ScAgZnAl in F4̄3m; r2SCAN; density of states within about 0.2 eV of the Fermi level: 0.282 states/eV per atom; mean Fermi velocity: 8.504 10⁵ m/s
Ta2TiVN4 in P4mm; vdW-DF-cx; density of states within about 0.2 eV of the Fermi level: 0.536 states/eV per atom
In2Ge in C2/m; LDA; density of states within about 0.2 eV of the Fermi level: 0.415 states/eV per atom
NbCoNiAl in F4̄3m, pressure: 1.5 GPa; PBEsol; density of states within about 0.2 eV of the Fermi level: 0.999 states/eV per atom; mean Fermi velocity: 2.124 10⁵ m/s; spin polarisation near the Fermi level: -21.75 %; largest spin moment on one atom: 0.489 μB
Si₅C₃ in R3m, -2% axial strain in the [0001] direction; HSE12s; density of states within about 0.2 eV of the Fermi level: 0.129 states/eV per atom
HfFe₅ in F4̄3m; r2SCAN+SOC; density of states within about 0.2 eV of the Fermi level: 0.379 states/eV per atom; largest spin moment on one atom: 3.054 μB; largest orbital moment on one atom, in size: 0.045 μB
Ti₃Pd₅ in P4/mmm, under biaxial strain of +1.6% in the (110) plane, other dimensions fixed; HSE06 (remark: doubtful: the k-mesh, or the interpolation on it, may be too coarse); density of states within about 0.2 eV of the Fermi level: 0.428 states/eV per atom
Fe₃PdP in Pm3̄m; optB86b-vdW+SOC; density of states within about 0.2 eV of the Fermi level: 1.238 states/eV per atom; largest spin moment on one atom: 2.390 μB; largest orbital moment on one atom, in size: 0.076 μB
CuHf₂Sb₃ in P4̄m2; HSE06; density of states within about 0.2 eV of the Fermi level: 0.304 states/eV per atom
Hf₃ScP₄ in P3m1; r2SCAN+rVV10; density of states within about 0.2 eV of the Fermi level: 0.305 states/eV per atom
WRu₃ in P6₃/mmc; r2SCAN+rVV10; density of states within about 0.2 eV of the Fermi level: 1.013 states/eV per atom
fcc silver, [111] axis strained by +1.6%, remaining dimensions unchanged; SCAN; density of states within about 0.2 eV of the Fermi level: 0.257 states/eV per atom; mean Fermi velocity: 14.69 10⁵ m/s; Drude plasma energy (mean over directions): 9.304 eV; Drude plasma energy (in the basal plane): 9.322 eV; Drude plasma energy (along c): 9.269 eV; resistivity times mean free path, ρλ (mean over directions): 8.511 10⁻¹⁶ Ω m²; vs experiment: unstrained Ag (Fm-3m): plasma energy 9.1 eV (Drude model parameter), plasma energy 9.01 eV (Drude fit by eye to infrared optical constants), plasma energy 9.02 eV (Drude fit to optical data)
ZrAg₂ in I4/mmm; r2SCAN; density of states within about 0.2 eV of the Fermi level: 0.534 states/eV per atom; mean Fermi velocity: 2.608 10⁵ m/s; Drude plasma energy (mean over directions): 2.300 eV; Drude plasma energy (in the basal plane): 2.551 eV; Drude plasma energy (along c): 1.687 eV; resistivity times mean free path, ρλ (mean over directions): 29.91 10⁻¹⁶ Ω m²
Si₂Te in Cmcm, pressure: 8 GPa; rVV10; density of states within about 0.2 eV of the Fermi level: 0.269 states/eV per atom
BaGe₂ (barium digermanide) in R3̄m; r2SCAN; density of states within about 0.2 eV of the Fermi level: 0.181 states/eV per atom; mean Fermi velocity: 3.929 10⁵ m/s
face-centered cubic aluminum; LDA; density of states within about 0.2 eV of the Fermi level: 0.377 states/eV per atom; mean Fermi velocity: 14.97 10⁵ m/s
Hf2MnAu in P4/mmm; HSE12s; density of states within about 0.2 eV of the Fermi level: 0.509 states/eV per atom; mean Fermi velocity: 4.264 10⁵ m/s; shear modulus (Hill average): 74.97 GPa; Young's modulus (Hill average): 194.2 GPa; elastic constant C11: 243.1 GPa; elastic constant C12: 101.0 GPa
RuRh₂ in I4/mmm; r2SCAN; density of states within about 0.2 eV of the Fermi level: 0.958 states/eV per atom; mean Fermi velocity: 5.479 10⁵ m/s; Drude plasma energy (mean over directions): 8.429 eV; Drude plasma energy (in the basal plane): 9.011 eV; Drude plasma energy (along c): 7.124 eV; resistivity times mean free path, ρλ (mean over directions): 4.634 10⁻¹⁶ Ω m²
GdIr₂Ga₂ in I4/mmm; PBEsol; density of states within about 0.2 eV of the Fermi level: 0.529 states/eV per atom; spin polarisation near the Fermi level: -13.04 %; largest spin moment on one atom: 7.024 μB
ordered Ga₀.₅Al₀.₅O in R3̄m, -1.2% axial strain in the [11̄00] direction; AM05; density of states within about 0.2 eV of the Fermi level: 0.019 states/eV per atom; energy relative to the unstrained cell: 1.579 meV/atom; uniaxial stress, positive in tension: -3.813 GPa
Mg₃Sn₂Se₅ in R3̄m, in the Mg₃Zn₂Se₅ lattice; PBEsol; density of states within about 0.2 eV of the Fermi level: 0.034 states/eV per atom
Zr₂TiIr₂In₃ in Amm2; HSE03 (remark: doubtful); density of states within about 0.2 eV of the Fermi level: 0.218 states/eV per atom
Ti2Ru3IrAl2 in P4/mmm; optB88-vdW; density of states within about 0.2 eV of the Fermi level: 0.303 states/eV per atom
L12 ZrPt₃ in Pm3̄m; LDA; density of states within about 0.2 eV of the Fermi level: 0.162 states/eV per atom; mean Fermi velocity: 3.842 10⁵ m/s
TiVS2Se2 in P-3m1; rVV10; density of states within about 0.2 eV of the Fermi level: 0.408 states/eV per atom; spin polarisation near the Fermi level: 10.30 %; shear modulus (Hill average): 26.79 GPa; Young's modulus (Hill average): 65.76 GPa; elastic constant C11: 120.0 GPa; elastic constant C12: 22.75 GPa
BaTiSe₃ (barium titanium selenide) in P4mm; r2SCAN; density of states within about 0.2 eV of the Fermi level: 0.135 states/eV per atom
Hf₄PtPd in P4/mmm; PBEsol+SOC; density of states within about 0.2 eV of the Fermi level: 0.582 states/eV per atom
W4GaGeC2 in P-6m2, on the lattice of V4GaGeC2; r2SCAN; density of states within about 0.2 eV of the Fermi level: 0.447 states/eV per atom
VMoSi₂C₄ in P3m1; LDA; density of states within about 0.2 eV of the Fermi level: 0.450 states/eV per atom
ordered PtSe₁.₅Te₀.₅ in P3m1, pressure: 1 GPa; HSE06+D3(BJ); density of states within about 0.2 eV of the Fermi level: 0.217 states/eV per atom
Hf₂ZrRh in P4/mmm, -0.8% axial strain in the [110] direction; PBEsol; density of states within about 0.2 eV of the Fermi level: 0.896 states/eV per atom; mean Fermi velocity: 3.588 10⁵ m/s; energy relative to the unstrained cell: 0.546 meV/atom; uniaxial stress, positive in tension: -1.100 GPa
TaAlPt₄ in F4̄3m; r2SCAN; density of states within about 0.2 eV of the Fermi level: 0.528 states/eV per atom